First-principles data

- Na₂CuMnF₈ (space group No. 12): r2SCAN+U distance to the next valence band of its spin 0.38 eV
- zirconium dioxide (ZrO₂) (space group No. 85): r2SCAN shifted to the HSE06 gap onset of direct absorption at 1 per μm 5.35 eV, computed onset above band gap 0.33 eV, onset of direct absorption at 10 per μm 5.78 eV, direct absorption at 589 nm 0.00 per μm, efficiency of an ideal solar cell 0.5 μm thick by direct absorption 0.0 %
- RbYZnCl₆ (space group No. 163): r2SCAN+rVV10 shifted to the HSE06 gap onset of direct absorption at 1 per μm 5.97 eV, computed onset above band gap 0.02 eV, onset of direct absorption at 10 per μm 6.30 eV, direct absorption at 589 nm 0.00 per μm, efficiency of an ideal solar cell 0.5 μm thick by direct absorption 0.0 %
- LiTiO₂ (space group No. 70): r2SCAN+U bulk over shear modulus 1.50, longitudinal sound speed 8.09 km/s, transverse sound speed 4.81 km/s, mean sound speed 5.33 km/s, Debye temperature 759 K, minimum lattice thermal conductivity 2.3 W/(m K)
- Zr₅Co₄Pt (space group No. 123): r²SCAN mean Bader charge (Zr) 1.41 e, mean Bader charge (Co) -1.32 e, mean Bader charge (Pt) -1.76 e
- lithium yttrium iodide (Li₃YI₆) (space group No. 5): r2SCAN+rVV10 volume 33 Å³ per atom
- Na₃Nd₂DySe₆ (space group No. 12): r2SCAN+rVV10 formation energy -2.0 eV per atom
- Na3POSe3 (space group Cmc21): r²SCAN energy above hull 0.0 meV/atom, cohesive energy 3.41 eV/atom, density 3.22 g/cm³
- Sr2In6Sn (space group P-3m1): r²SCAN volume 29 Å³ per atom
- Ca2HfZrAs4 (space group P2/m): r²SCAN interband ε2 (0.5 eV) 2.1, interband ε2 (0.75 eV) 0.61, interband ε2 (1 eV) 4.7, interband ε2 (1.25 eV) 21, interband ε2 (1.5 eV) 21, interband ε2 (2 eV) 16
- B-type scandia (space group No. 12): r²SCAN shear modulus 84.8 GPa, Young's modulus 221 GPa, Poisson ratio 0.31, density 4.14 g/cm³, hydrostatic bulk modulus 188 GPa, universal anisotropy index 0.94; vs experiment: density = 4.163 g/cm³ (monoclinic); Sc2O3 (Ia-3): shear modulus = 90.5 GPa (on a polycrystal), Young's modulus = 221 GPa, Poisson's ratio = 0.288 (polycrystal, 99.8% dense, ultrasonic pulse-echo), bulk modulus = 154 GPa
- Y₄AlGe₄ (space group No. 12): r²SCAN nearest neighbours (Ge–Ge) 2.64 Å, nearest neighbours (Al–Ge) 2.69 Å, nearest neighbours (Y–Ge) 2.92 Å